Computed values

Crystal; Space group; System; Method; Result; lab value
orthorhombic hafnium ruthenium silicide HfRuSi; Ima2; -; DFT-PBE; "crystallographic density Dx 10.83 g cm⁻³; energy above the lowest-energy combination of other phases -122 meV atom⁻¹; cohesive energy Ec 6.84 eV per atom; density of states at the Fermi level 0.38 per eV per atom"; -
tetragonal SiF4 (silicon tetrafluoride); I-42m; -; rev-vdW-DF2; magnetization M 0.00 μ_B/atom; -
rhombohedral yttrium aluminum carbide Y2Al2C3; R-3m; -; r2SCAN+D3; "crystallographic density Dx 4.61 g cm⁻³; energy above the lowest-energy combination of other phases -22 meV atom⁻¹; density of states at the Fermi level 0.046 per eV per atom"; -
triclinic P4TeS4; P-1; -; r2SCAN+D4; volume 26.4 Å^3/atom; -
orthorhombic MgGaSbTe; Pmm2; -; DFT-HSE06; calculated energy band gap 1.21 eV; -
rhombohedral CuFe2O4 (copper ferrite); R3m; -; DFT-r2SCAN; formation enthalpy -1.34 eV per atom; CuFe2O4 (phase not stated): formation enthalpy -966.5 kJ/mol, or -1.431 eV/atom (298 K)
cubic rubidium thallium rhenium oxide Rb2TlReO6; Fm-3m; -; DFT-r2SCAN; calculated smallest direct gap 1.45 eV; -
tetragonal LaAlCO; P4/nmm; -; r2SCAN+D4; volume 15.0 Å^3/atom; -
ZnBeS2; I-42d; gap: HSE06, wavelength: 589, thickness: 500; r2SCAN with independent particles and HSE06's gap, where absorption reaches 1 per μm; absorption onset (α = 1 μm⁻¹) 4.78 eV; -
tetragonal LiPdBe intermetallic; P4/nmm; -; DFT-r2SCAN; K0 53 GPa; -
tetragonal potassium rhodium phosphide KRh2P2; I4/mmm; -; DFT-r2SCAN; formation enthalpy -0.85 eV per atom; -
KMnZrF7; Cmcm; -; DFT-PBE; formation enthalpy -3.18 eV per atom; -
K2CoF4; I4/mmm; -; r2SCAN+U; "crystallographic density Dx 2.80 g cm⁻³; energy above the lowest-energy combination of other phases 166 meV atom⁻¹"; density 3.22 g/cm³
monoclinic rubidium cobalt oxide RbCoO2; C2; -; r2SCAN+U; magnetization M 0.00 μ_B/atom; -
rhombohedral manganese technetium bromide MnTcBr6; R-3; -; r2SCAN+U+rVV10; formation enthalpy -0.78 eV per atom; -
KInTe2; I4/mcm; -; DFT-r2SCAN; "shear elastic modulus 12 GPa; Young's modulus 29 GPa"; -
orthorhombic S8O (octasulfur monoxide); Cmc21; -; r2SCAN+D4; volume 26.0 Å^3/atom; S8O (Pca21): volume 23.66 Å³/atom (diffraction)
orthorhombic LiCoO2 (LCO); Pmma; -; DFT-r2SCAN; magnetization M 0.00 μ_B/atom; -
rock-salt neptunium arsenide; -; -; r2SCAN+rVV10; volume 25.8 Å^3/atom; volume 24.67 Å³/atom (diffraction)
tetragonal BaFeO2F; P4/mmm; -; DFT-PBE; volume 13.3 Å^3/atom; -
monoclinic lutetium bismuth oxide LuBiO3; P21/m; -; r2SCANh; "calculated smallest direct gap 3.68 eV; crystallographic density Dx 10.27 g cm⁻³"; -
tetragonal MgPt2Cu intermetallic; P4/mmm; -; DFT-PBE; "crystallographic density Dx 13.42 g cm⁻³; energy above the lowest-energy combination of other phases -14 meV atom⁻¹; cohesive energy Ec 4.56 eV per atom; density of states at the Fermi level 0.45 per eV per atom"; -
triclinic Tl3CdSbO5; P-1; -; r2SCAN+rVV10; "crystallographic density Dx 8.52 g cm⁻³; cohesive energy Ec 3.71 eV per atom"; -
tetragonal tantalum osmium boride Ta3Os5B2; P4/mbm; -; DFT-PBE; "crystallographic density Dx 18.32 g cm⁻³; cohesive energy Ec 8.31 eV per atom; density of states at the Fermi level 0.20 per eV per atom"; -